## Hg₂STe in R3m, (112̄0) surface plane, 6.5 Å thick
PBE results
electron affinity: 4.39 eV

## AlBAs₂ in R3m, (112̄0) surface plane, 9.2 Å thick
r2SCAN results
electron affinity: 4.51 eV

## beta-NaAlO₂, (010) surface plane, 10.6 Å thick
AM05 results
electron affinity: 2.44 eV

## In₂SeS in Pmn2₁, (100) surface plane, 8.1 Å thick
HSE06@PBE results
electron affinity: 4.25 eV

## demicheleite-(I) (BiSI) in Pnma, (010) surface plane, 8.4 Å thick
PBE0@PBE results
electron affinity: 3.38 eV
observed: BiSI (Pnma): electron affinity = 4.3 eV (film, nanostructure, UPS ionisation energy minus optical gap)

## Sb₂S₃ in Pnma, freestanding sheet, thickness 1 layer
HSE06@PBE results
remark: doubtful: the step to a band edge, which was taken from another method's bands, may not hold here
electron affinity: 3.96 eV

## laurionite-type HPbOBr, (100) surface plane, 7.3 Å thick
r2SCAN results
electron affinity: 3.43 eV

## 2H-SiC in P63mc, (11-20) surface, 6.2 Å film, hydrogen-capped
PBEsol results
electron affinity: 2.03 eV